DFT results

Ti3IrC2 in P63/mmc, No. 194 by r2SCAN -> net moment 0.0 μB per atom
RaPb2F6 in I4/mmm, No. 139 by HSE06 -> net moment 0.0 μB per atom
Ca3Pt in Cmcm, No. 63 by LDA -> net moment 0.0 μB per atom
TlAuBr4 in I4/mcm by r2SCAN+rVV10 -> net moment 0.0 μB per atom
LiBF4 in Pnma by r2SCAN -> net moment 0.0 μB per atom
RbBeNbO4 in P21 by r2SCAN -> net moment 0.0 μB per atom
Sn3W8Se19 in P3, No. 143 by r2SCAN -> net moment 0.0 μB per atom
Hf2BN in R-3m, No. 166 by r2SCAN -> net moment 0.0 μB per atom
Ra2SrF6 in I4/mmm, No. 139 by HSE06 -> net moment 0.0 μB per atom
YbFeRuP2 in I-4m2, No. 119 by r2SCAN -> net moment 0.0 μB per atom
YTh2 in I4/mmm, No. 139 by r2SCAN -> net moment 0.0 μB per atom
K3HTe in Pm-3m by vdW-DF3-opt2 -> net moment 0.0 μB per atom
TlBa2TeO6 in I4/m by r2SCAN -> net moment 0.0 μB per atom
La5Mg in R32 by r2SCAN -> net moment 0.0 μB per atom
NaTlMg2F6 in R3 by r2SCAN -> net moment 0.0 μB per atom
RaGaSiH in P63mc, No. 186 by r2SCAN -> net moment 0.0 μB per atom
Ti2ReC in P4/mmm by r2SCAN -> net moment 0.0 μB per atom
CaCu2Ge2 in I4/mmm, No. 139 by r2SCAN -> net moment 0.0 μB per atom
NaLi3SiO4 in I41/a, No. 88 by r2SCAN -> net moment 0.0 μB per atom
LaCu2 in P6/mmm by r2SCAN+rVV10 -> net moment 0.0 μB per atom
melanostibite (Mn2FeSbO6) by r2SCAN+U -> net moment 0.0 μB per atom [expt.: saturation moment per atom 0.435 μB (ilmenite-type, Fe/Sb disordered, ceramic, 10 K, SQUID magnetometry)]
K3SbTe4 in I-43m, No. 217 by r2SCAN+rVV10 -> net moment 0.0 μB per atom
SrPt4Ge12 in Im-3, No. 204 by r2SCAN -> net moment 0.0 μB per atom
Li2BeZnP2 in P4/nmm, No. 129 by r2SCAN -> net moment 0.0 μB per atom
Rb2(NO2)Br in Amm2 by r2SCAN+rVV10 -> net moment 0.0 μB per atom
CsSbSe2 in C2/c by r2SCAN+rVV10 -> net moment 0.0 μB per atom
BiNbO4 in C2/c, No. 15 by r2SCAN -> net moment 0.0 μB per atom
TiSn2O4 in P42/mbc, No. 135 by r2SCAN+rVV10 -> net moment 0.0 μB per atom
YZn3P3 in R3m by r2SCAN -> net moment 0.0 μB per atom
NaCd3Sn in I4/mmm, No. 139 by r2SCAN -> net moment 0.0 μB per atom
HfTa12O29 in I-4m2 by r2SCAN -> net moment 0.0 μB per atom
Ba5Cu42P10 in Pmm2 by r2SCAN -> net moment 0.0 μB per atom